{"compound": "orthorhombic As1 P1 Si1 Zn1", "space_group": "I212121", "method": "r2SCAN+rVV10", "E_form [eV/atom]": -0.32}
{"compound": "cubic Ni7 Rh1 Si16", "space_group": "Fm-3m", "method": "r²SCAN", "E_form [eV/atom]": -0.37}
{"compound": "Tm2MgTiO6", "space_group": "P21/c", "method": "r²SCAN", "E_form [eV/atom]": -3.65}
{"compound": "tetragonal O4 Ti1 Zn2", "space_group": "I-42d", "measured": "O4 Ti1 Zn2 (spinel, Fd-3m): formation enthalpy = -1652.1 kJ/mol (298.15 K)", "method": "r²SCAN", "E_form [eV/atom]": -2.32}
{"compound": "orthorhombic Ba3 La1 Mn2 O8", "space_group": "Amm2", "method": "r²SCAN", "E_form [eV/atom]": -2.83}
{"compound": "triclinic O4 Ti1 V2", "space_group": "P-1", "method": "r2SCAN+U+rVV10", "E_form [eV/atom]": -2.64}
{"compound": "tetragonal Hg1 K2 Sn1 Te4", "space_group": "I-42m", "method": "r2SCAN+rVV10", "E_form [eV/atom]": -0.69}
{"compound": "LiCu7", "space_group": "Fm-3m", "method": "r²SCAN", "E_form [eV/atom]": -0.01}
{"compound": "trigonal Cd2 Cl6 Sr1", "space_group": "P-31m", "method": "r2SCAN+rVV10", "E_form [eV/atom]": -1.90}
{"compound": "PrAgAsP", "space_group": "Pnma", "method": "r2SCAN+rVV10", "E_form [eV/atom]": -0.87}
{"compound": "La7Ta3W4O30", "space_group": "R3", "method": "HSE06", "E_form [eV/atom]": -3.04}
{"compound": "orthorhombic Al1 Pt1 Sc1", "space_group": "Pnma", "method": "r²SCAN", "E_form [eV/atom]": -1.23}
{"compound": "Rb4ZrTe4", "space_group": "P42/nmc", "method": "r2SCAN+rVV10", "E_form [eV/atom]": -1.23}
{"compound": "Mg2Ag6Ga", "space_group": "P42/mnm", "method": "LDA", "E_form [eV/atom]": -0.18}
{"compound": "Cs2SnAs2Se6", "space_group": "P-3", "method": "vdW-DF3-opt2", "E_form [eV/atom]": -0.57}
{"compound": "HgBe2S3", "space_group": "Fdd2", "method": "r2SCAN+rVV10", "E_form [eV/atom]": -0.84}
{"compound": "rhombohedral N4 Sc3 Ti1", "space_group": "R-3m", "method": "r2SCAN+rVV10", "E_form [eV/atom]": -2.21}
{"compound": "tetragonal Bi2 O2 Se1", "space_group": "I4/mmm", "measured": "formation enthalpy = -437.7 kJ/mol (298 K, temperature dependence of measured decomposition pressure)", "method": "r²SCAN", "E_form [eV/atom]": -1.05}
{"compound": "Ta5Sn4", "space_group": "I4/m", "method": "r²SCAN", "E_form [eV/atom]": 0.12}
{"compound": "triclinic Cr8 Cu7 O32 V1", "space_group": "P-1", "method": "r2SCAN+U", "E_form [eV/atom]": -1.44}
{"compound": "tetragonal S1 Si3 Th4", "space_group": "I4/mmm", "method": "r²SCAN", "E_form [eV/atom]": -1.10}
{"compound": "monoclinic PdSe2", "method": "HSEsol", "E_form [eV/atom]": -0.41}
{"compound": "trigonal S1 Se1 W1", "space_group": "P-3m1", "method": "optB88-vdW", "E_form [eV/atom]": -0.71}
{"compound": "monoclinic Ba8 Bi8 Ca7 Cd1 La8 O48", "space_group": "C2/m", "method": "r2SCANh", "E_form [eV/atom]": -2.55}
{"compound": "Tl2Hg5Te8", "space_group": "I-4m2", "method": "r2SCAN+rVV10", "E_form [eV/atom]": -0.16}
{"compound": "orthorhombic Au1 Na2 Sb1", "space_group": "Cmcm", "method": "r2SCAN+rVV10", "E_form [eV/atom]": -0.51}
{"compound": "KLa2NbO6", "space_group": "C2/m", "method": "r²SCAN", "E_form [eV/atom]": -3.29}
{"compound": "rhombohedral As1 Ga1 In1 P1", "space_group": "R3m", "method": "r²SCAN", "E_form [eV/atom]": -0.37}
{"compound": "high-temperature clinoenstatite (MgSiO3)", "space_group": "C2/c", "measured": "MgSiO3 (enstatite, Pbca): formation enthalpy = -1549 kJ/mol (298 K)", "method": "HSE06", "E_form [eV/atom]": -2.92}
{"compound": "tetragonal Cr7 O48 Sb8 Sr16 Zn1", "space_group": "I4/m", "method": "r2SCAN+U", "E_form [eV/atom]": -2.58}
{"compound": "α-TiPd", "method": "r²SCAN", "E_form [eV/atom]": -0.55}
{"compound": "monoclinic F6 Np1 Tl2", "space_group": "C2/c", "method": "r²SCAN", "E_form [eV/atom]": -3.12}